First-principles data

We ran vdW-DF2 on IrCo2Ni2 in C2/m and found that its magnetic moment per atom is 0.99 μ_B/atom.

When diiron carbide in I4/mcm (at 12 GPa) is calculated with DFT (PBEsol), the magnetic moment per atom is 0.96 μ_B/atom. When Fe2C (ε) at ambient pressure is measured, the saturation moment per atom is 1.15 μB.

When PtSnMoS6 in P3m1 is calculated with rev-vdW-DF2, the density of electronic states g(E) within roughly 0.2 eV on either side of the Fermi level is 0.191 states/eV per atom.

We ran DFT (PBEsol) on YNiMn in Pmma and found that its formation energy per atom is -0.06 eV/atom.

We ran DFT-LDA on KSnAs in P6_3mc (+2% biaxial strain in the (10-10) plane) and found that its cell volume per atom is 30.3 A^3/atom. Measurements on unstrained KSnAs (P63mc) find a volume of 31.13 Å³/atom (diffraction).

We ran PET-OMAD-S (machine-learned potential) on Hf4ZnGaN2 in P-6m2 (+3% uniaxial strain along [11-20], other dimensions held) and found that its energy relative to the unstrained structure is 10.29 meV/atom and its uniaxial stress (+ tensile, − compressive) is 7.019 GPa.

We ran DFT (r2SCAN) on Cs3TaS4 in I-42m and found that its electron effective mass is 0.92 m_0.

When Zn4SSe3 in Amm2 is calculated with hybrid DFT (HSE06), the calculated lowest direct bandgap is 2.513 eV.

When Sn2Te2Se in Cmc21 is calculated with DFT (PBEsol), the unit-cell edge length a is 4.146 angstrom, the unit cell dimension b is 23.54 angstrom, the cell length c is 5.955 angstrom, the ρ_calc is 6.532 g/cm3, the ⟨dNN⟩ is 2.913 angstrom and the shortest Se nearest-neighbour distance is 2.796 angstrom.

We ran SCAN on Ga2AlAsN2 in C222_1 (remark: doubtful: it includes the strain energy of another functional's geometry) and found that its formation energy per atom is -0.49 eV/atom.

When Co2Pt6Ni in Fmmm is calculated with PBEsol+DMFT, the largest lasting magnetic moment of any d shell in the paramagnetic regime is 1.526 μ_B, the largest instantaneous d-shell magnetic moment is 1.899 μ_B and the quasi-particle mass in units of the bare band mass is 2.479.

We ran hybrid DFT (HSE06) on Hf2FeCu in P4/mmm and found that its Debye temperature from elastic wave velocities is 337.5 K.

When CoV2S6 in C2/m is calculated with MACE-MPA-0 (machine-learned potential) (remark: doubtful: it includes the strain energy of another functional's geometry), the formation energy per atom is -0.61 eV/atom.

We ran DFT (PBEsol) on Ca2Pd4AgSb3 in P-4m2 (remark: doubtful) and found that its density of electronic states g(E) within roughly 0.2 eV on either side of the Fermi level is 0.424 states/eV per atom.

When CuAu-ordered copper indium sulfide in P-4m2 is calculated with rMS-RPBEl, the calculated lowest direct bandgap is 0.146 eV. Measurements on CuInS2 (tetragonal, I-42d) find a band gap of 1.5 eV (direct).

We ran PBEsol+SOC on FePd8 in I4/mmm and found that its magnetic moment per atom is 0.64 μ_B/atom.

When MgZnLa2Al2 in Immm is calculated with DFT (r2SCAN), the bulk modulus B0 is 47 GPa.

We ran DFT (PBEsol) on InGaAl8As4P6 in Pm (+1.5% biaxial strain in the (001) plane) and found that its mh* (harmonic average over directions) is 0.294 m_0, its energy relative to the unstrained structure is 5.070 meV/atom and its average in-plane stress (tensile positive) is 2.459 GPa.

We ran DFT (r2SCAN) on RbBe4P3 in R-3m and found that its cell volume per atom is 16.2 A^3/atom.

When Pd8Sn3 in C2/m is calculated with WC (remark: doubtful: the average over energy may be far from the value at the Fermi level itself, and can even change the other way), the density of electronic states g(E) within roughly 0.4 eV on either side of the Fermi level is 0.432 states/eV per atom.

We ran AM05 on Cs2CrClBr5 in I4mm and found that its magnetic moment per atom is 0.25 μ_B/atom.

We ran DFT (r2SCAN) on SiO2 in P1 (+1% uniaxial strain along [100]) and found that its cell volume per atom is 17.2 A^3/atom. Measurements on unstrained SiO2 (P1) find a volume of 14.74 Å³/atom (diffraction).

When Y2Co5As2 in P4/mmm is calculated with DFT (r2SCAN) (remark: doubtful), the elastic stiffness c11 is 155.2 GPa, the elastic stiffness c12 is 41.27 GPa, the elastic stiffness c13 is 96.71 GPa, the elastic stiffness c33 is 113.0 GPa, the elastic stiffness c44 is 49.08 GPa and the orbital magnetic moment of the most magnetic element is 0.042 μ_B.

We ran DD-PBE0 on CaC2-III in C2/m and found that its calculated VBM–CBM gap is 4.36 eV.